formula, space group, functional, average volume per atom [Å³ per atom], experiment
hexagonal-diamond germanium, -, DFT (PBEsol), 22.7, Ge (Fd-3m): volume = 22.63 Å³/atom (diffraction)
Cd2ZnMg3S3Se3, P31m, DFT (PBEsol), 24.3, -
ordered Ni2Ge0.5Si0.5, Pmn21, DFT (PBEsol), 11.0, -
InSbTe3, R3m, PBE+D3(BJ), 30.8, -
In2ScYN4, C2/m, MACE-MPA-0+D3(BJ) (machine-learned potential), 12.7, -
Al5GaP6, P31m, MACE-MPA-0 (machine-learned potential), 20.8, -
B1 lithium hydride, -, PW91, 8.1, volume = 8.16 Å³/atom (diffraction)
Na2Li2Se3S, P3m1, PET-OMat-S (machine-learned potential), 22.3, -
Rb2N2O3Se3, Pm, AM05, 27.2, -
ordered Ga0.2Al0.6In0.2Sb, Cm, r2SCAN meta-GGA, 30.5, -
W2MoSi6, C2/m, MACE-MPA-0 (machine-learned potential), 13.5, -
HfTi3N4, C2/m, GFN1-xTB (tight binding), 9.4, -
orthorhombic nickel monogermanide, Pnma, PET-MAD-S 1.6 (machine-learned potential), 13.3, volume = 13.40 Å³/atom (diffraction)
MgSrO4, P21/c, DFT (PBEsol), 11.9, -
TiBr3, R-3, DFT-LDA, 24.9, volume = 28.21 Å³/atom (diffraction)
SnHfO4, P21/m, SevenNet-0+D3(BJ) (machine-learned potential), 11.7, -